HfZr2SnO8 (I-42m); PBEsol; CBM effective mass 0.72 m₀
Re3B (Cmcm), -1% uniaxial strain along [100]; PBEsol; D(E) averaged from about 0.2 eV below to about 0.2 eV above E_F 0.532 states/eV per atom; strain energy per atom 1.685 meV per atom; uniaxial stress (+ tensile, − compressive) -4.528 GPa
In3ScO6 (R3), -2% biaxial strain in the (0001) plane; PBE; strain along the (0001) plane normal 2.037 %
NbC (columbium carbide) (P-6m2, No. 187); RPBE; D(E) averaged from about 0.2 eV below to about 0.2 eV above E_F 0.806 states/eV per atom; mean magnitude of the group velocity on the Fermi surface 3.696 10⁵ m/s
IrCoNiAl3 (P3m1, No. 156); PBEsol; product of resistivity and electron mean free path, averaged over directions 10.73 10⁻¹⁶ Ω m²; (ρλ)_ab 10.66 10⁻¹⁶ Ω m²; ρ_0 × λ (∥ c) 10.89 10⁻¹⁶ Ω m²
YBaCuCrO5 (P4mm, No. 99); SCAN; D(E) averaged from about 0.2 eV below to about 0.2 eV above E_F 0.229 states/eV per atom; spin polarization near the Fermi level 66.72 %; largest atomic spin magnetic moment 2.637 μ_B
CdP2 (cadmium diphosphide) (Pna2_1, No. 33); PBE+D3(BJ) (remark: doubtful: it includes the strain energy of another functional's geometry); energy relative to the P43212 phase 0.34 meV per atom
Ti3CrN4 (Pm-3m, No. 221); HSE06; largest atomic spin magnetic moment 2.669 μ_B
wurtzite GaN (P63mc); MACE-MPA-0 (machine-learned potential); mean atomic volume 11.7 Å3/atom; vs measured: volume 11.52 Å³/atom (diffraction)
MgMn4O8 (R-3m, No. 166), spins ferromagnetic; PBE; net magnetization 0.77 Bohr magnetons per atom
CoSc2SnO6 (P-6m2); PBEsol; D(E) averaged from about 0.2 eV below to about 0.2 eV above E_F 0.238 states/eV per atom; spin polarization near the Fermi level -50.79 %; largest atomic spin magnetic moment 2.644 μ_B
WMoS2Se2 (P-6m2), -3% biaxial strain in the (0001) plane; PBE+D3(BJ); static dielectric constant 13.5